orthorhombic Y2Se5 in Cmcm, (010)-oriented surface by r2SCAN+rVV10 => surface energy 0.2 J/m2
orthorhombic Nd2Cu2Hg in Cmmm by r²SCAN => intermediate principal plasma energy normalized to the largest 0.92, solar absorptance α_s (flat surface) 38 %, visible light transmittance of a film 10 nm thick 37 %, LSPR quality factor −ε′/ε″ (λ = 633 nm) 0.53, reflectance (633 nm) 60 %, ΔR between polarizations at 633 nm 1 points
monoclinic La5Ge5Si2 in C2/m by r²SCAN => ΔH_f -0.8 eV per atom
trigonal Bi4GeTe7 in P-3m1 by r2SCAN+rVV10 => minimum optical vibrational frequency 12 cm^-1, ω_max(Γ) with LO–TO splitting 153 cm^-1
InSb3Te6 in P21/m by r2SCAN+rVV10 => B_0 25 GPa
chalcopyrite CdSnP2 in I-42d by Boltzmann equation in the hybrid HSE06 => relative coherence contribution to the lattice thermal conductivity at 300 K (BTE, HSE06) 1.00 %, highest-to-lowest directional ratio of lattice thermal conductivity κ_l at 300 K obtained by solving the BTE with HSE06 1.06, phonon thermal conductivity κ_ph in the direction where it is lowest, from the Boltzmann equation with HSE06 at 300 K 19.20 W/mK, average phonon linewidth as a percentage of frequency at 300 K from a BTE calculation at the HSE06 level 0.50 %, κ_l,avg (HSE06, T = 300 K) 19.6 W/mK; vs measured: thermal conductivity = 14 W/(m K) (chalcopyrite, 300 K)
hexagonal ScCrC2 in P63/mmc by r²SCAN => mass density 4.83 g/cm³, E_compound − E_competing phases 3 meV atom⁻¹, E_coh per atom 6.06 eV per atom, electronic DOS g(E_F) 0.37 per eV per atom
karrooite (MgTi2O5) in Cmcm, temperature: 300, carriers: holes, doping: 19 by r2SCAN+U => p-type power factor anisotropy at 300 K (AMSET, best-axis peak over worst-axis value at the same doping) 2.7, p-type zT_max at 300 K for an assumed κ_lat 0.38, deformation potential E_def of the valence band 2.4 eV, high-frequency dielectric constant ε_∞ used in the AMSET calculation 4.6, total (electronic + ionic) dielectric constant passed to AMSET 21.2
rhombohedral Sn3Te4 in R-3m by HSE06+D3 (remark: without scattering by electrons; metallic, and in good metals electrons carry most of the heat; the lattice part leaves out scattering by electrons, so may be too high) => phonon thermal conductivity along a at 300 K from the BTE with HSE06 force constants 2.53 W/mK, b-axis lattice thermal conductivity at 300 K (HSE06, phonon BTE) 2.53 W/mK, c-axis κ_l at T = 300 K obtained by solving the BTE at the HSE06 level 1.18 W/mK, lattice thermal conductivity (LTC) along the highest-LTC direction, HSE06-BTE, 300 K 2.53 W/mK, Tr(κ_L)/3 of the isotope-pure crystal at 300 K from the phonon Boltzmann equation with HSE06 2.11 W/mK
tetragonal MnFe5Al6 in P4/mmm by Meep, on r2SCAN => image contrast of the mask's dense lines 92.6 %, mask ΔBF between two pitches 8.2 nm
cubic MgGa5O8 in F-43m by r²SCAN => atomic volume 11 Å³/atom
orthorhombic antiperovskite Ca3SiO in Pnma, (001)-oriented surface by r²SCAN => valence band maximum below the vacuum level 1.9 eV
β′-molybdic anhydride by r2SCAN+U => atomic volume 13 Å³/atom; vs measured: volume = 13.34 Å³/atom (diffraction)
Ba2CaO3 in P-3m1 by Meep, on r2SCAN with the gap of HSE06 => metalens zone efficiency at 365 nm 58.1 %
rhombohedral Zr3N in R-3c by r²SCAN => B_0 140 GPa
orthorhombic Cd4BeTe5 in Imm2 by r2SCAN+rVV10 => modulus of elasticity in shear 17 GPa, Young's modulus 44 GPa